Simulation summary

Within SevenNet-0 (machine-learned potential), monoclinic molybdenum chromium silicide MoCrSi2 (#4) is found to have a mean atomic volume of 13.5 Å3/atom.
Within Stillinger-Weber (force field), rhombohedral ordered CdSe0.5Te0.5 (#160) is found to have a mean atomic volume of 30.7 Å3/atom.
monoclinic Si2CGe (#8) was studied in PET-OMAD-S (machine-learned potential), where its mean atomic volume equals 14.8 Å3/atom.
monoclinic AlGa3P2As2 (#6) was studied in GFN1-xTB (tight binding), where its mean atomic volume equals 22.7 Å3/atom.
Within r2SCAN+D3(BJ), bcc Ag is found to have a mean atomic volume of 17.1 Å3/atom. As measured, Ag (Fm-3m) has a volume of 16.87 Å³/atom (diffraction).
Within MACE-MPA-0 (machine-learned potential), Ta3CN2 (Amm2) is found to have a mean atomic volume of 11.5 Å3/atom.
tetragonal tantalum vanadium selenide TaVSe8 (#89) was studied in GGA-PBEsol, where its mean atomic volume equals 21.2 Å3/atom.
Within GGA-PBEsol, monoclinic HfGe2SiO8 (#6) is found to have a mean atomic volume of 9.7 Å3/atom.
Within GGA-PBEsol, trigonal indium gallium nitride InGa5N6 (#157) is found to have a mean atomic volume of 12.0 Å3/atom.
cubic Na-Cd-Pb compound Na2CdPb (#216) was studied in PET-OMat-S (machine-learned potential), where its mean atomic volume equals 26.5 Å3/atom. Experimentally, it has a volume of 25.22 Å³/atom (diffraction).
Within r²SCAN, SrBiO2Cl (Cmcm) is found to have a mean atomic volume of 20.0 Å3/atom.
Within PET-OMat-S+D3(BJ) (machine-learned potential), cubic Ag2O is found to have a mean atomic volume of 17.9 Å3/atom. Experimentally, it has a volume of 17.50 Å³/atom (diffraction).